{"formula": "orthorhombic MgGeN2", "sg": "Pna21", "case": "(010) surface, 6.6 Å film", "xc": "PBEsol", "CBM depth below vacuum [eV]": 3.43}
{"formula": "InAlPAs", "sg": "P3m1", "case": "(11-20) surface, 4.1 Å film", "xc": "rev-vdW-DF2", "CBM depth below vacuum [eV]": 3.84}
{"formula": "ZnSe (zinc selenide)", "case": "(110) facet, 12.0 Å thick", "experiment": "electron affinity = 4.12 eV ((110) face, photoemission ionisation energy minus band gap)", "xc": "revPBE+D3(BJ)", "CBM depth below vacuum [eV]": 3.66}
{"formula": "(010) ordered Cd0.2Hg0.4Zn0.4Te surface", "sg": "Cm, No. 8", "case": "4.4 Å thick", "xc": "PBE", "CBM depth below vacuum [eV]": 2.83}
{"formula": "CuTe2Cl", "case": "two-dimensional structure", "xc": "PBE+D3", "CBM depth below vacuum [eV]": 4.22}
{"formula": "(100) ordered Ba0.5Sr0.5O2 surface", "sg": "Pmn21, No. 31", "case": "10.1 Å thick", "xc": "PBEsol", "CBM depth below vacuum [eV]": 1.00}
{"formula": "InGaPSb", "sg": "R3m", "case": "(11-20) surface, 8.6 Å film", "xc": "PBEsol", "CBM depth below vacuum [eV]": 3.86}
{"formula": "CsCl (cesium chloride)", "case": "thin (001)-oriented layer, approximately 11 Å thick, with Ag on the outermost Cs sites", "xc": "PBE", "CBM depth below vacuum [eV]": 5.62}